Simulation summary

At the DFT (PBEsol) level, hexagonal SrCd6Zn4 in No. 187 (remark: without LO-TO splitting) shows a highest Γ-point phonon frequency of 168 1/cm.
At the SevenNet-0 (machine-learned potential) level, orthorhombic Ti3NbMn4 in No. 69 (remark: without LO-TO splitting) shows a highest Γ-point phonon frequency of 271 1/cm.
According to MACE-MPA-0 (machine-learned potential), tetragonal SrWNiAs2 in No. 119 (remark: without LO-TO splitting) has a highest Γ-point phonon frequency of 191 1/cm.
According to DFT (PBEsol), monoclinic BaAl2ZrO6 in No. 14 (remark: without LO-TO splitting) has a highest Γ-point phonon frequency of 961 1/cm.
At the DFT (r2SCAN) level, cubic Sr2UNiO6 in No. 225 (remark: doubtful; without LO-TO splitting) shows a highest Γ-point phonon frequency of 768 1/cm.
At the MACE-MPA-0 (machine-learned potential) level, tetragonal La3Zn2N3P2 in No. 139 (remark: without LO-TO splitting) shows a highest Γ-point phonon frequency of 755 1/cm.
At the DFT (PBEsol) level, InPb2 in I4/mmm (remark: without LO-TO splitting) shows a highest Γ-point phonon frequency of 89 1/cm.
At the DFT (PBEsol) level, Rb4MoS4 in P-43m (remark: without LO-TO splitting) shows a highest Γ-point phonon frequency of 367 1/cm.
At the DFT (PBEsol) level, tetragonal V3NbFe2 in No. 123 (remark: without LO-TO splitting) shows a highest Γ-point phonon frequency of 318 1/cm.
At the DFT (PBEsol) level, BeHg2ZnTe4 in P-4m2 (remark: without LO-TO splitting) shows a highest Γ-point phonon frequency of 427 1/cm.
At the DFT (r2SCAN) level, rock-salt YN in Fm-3m (remark: without LO-TO splitting) shows a highest Γ-point phonon frequency of 204 1/cm.
At the SevenNet-l3i5 (machine-learned potential) level, CsY2Br7 in Cmmm (remark: without LO-TO splitting) shows a highest Γ-point phonon frequency of 166 1/cm.
According to DFT (PBEsol), tetragonal Hf5Zn2Al in No. 139 (remark: without LO-TO splitting) has a highest Γ-point phonon frequency of 260 1/cm.
According to SevenNet-l3i5 (machine-learned potential), tetragonal CdIn8 in No. 139 (remark: without LO-TO splitting) has a highest Γ-point phonon frequency of 74 1/cm.
At the DFT (PBEsol) level, trigonal Ta3VC2P2 in No. 164 (remark: without LO-TO splitting) shows a highest Γ-point phonon frequency of 665 1/cm.
According to SevenNet-l3i5 (machine-learned potential), Sc3PbO in Pm-3m (remark: without LO-TO splitting) has a highest Γ-point phonon frequency of 292 1/cm.
According to DFT (r2SCAN), cubic Cs2GeF6 in No. 225 (remark: without LO-TO splitting) has a highest Γ-point phonon frequency of 599 1/cm. Experiment gives it a highest zone-centre phonon of 614 cm⁻¹ (powder, Raman).
At the PET-OMAD-S+D3(BJ) (machine-learned potential) level, monoclinic Ba2Sr2SnGeS8 in No. 6 (remark: without LO-TO splitting) shows a highest Γ-point phonon frequency of 399 1/cm.
According to PET-MAD-S 1.6 (machine-learned potential), tetragonal ScPt5Sb in No. 123 (remark: without LO-TO splitting) has a highest Γ-point phonon frequency of 246 1/cm.
According to PET-OMAD-S (machine-learned potential), monoclinic W3CrO12 in No. 8 (remark: without LO-TO splitting) has a highest Γ-point phonon frequency of 1023 1/cm.
At the MACE-MPA-0 (machine-learned potential) level, tetragonal CsNa2SbSe4 in No. 121 (remark: without LO-TO splitting) shows a highest Γ-point phonon frequency of 231 1/cm.
At the PET-OMAD-S (machine-learned potential) level, cubic NbPt2Al in No. 225 (remark: without LO-TO splitting) shows a highest Γ-point phonon frequency of 240 1/cm.
According to MACE-MPA-0 (machine-learned potential), orthorhombic Ag7In in No. 69 (remark: without LO-TO splitting) has a highest Γ-point phonon frequency of 139 1/cm.
According to MACE-MPA-0 (machine-learned potential), trigonal TaOsAgO6 in No. 149 (remark: without LO-TO splitting) has a highest Γ-point phonon frequency of 675 1/cm.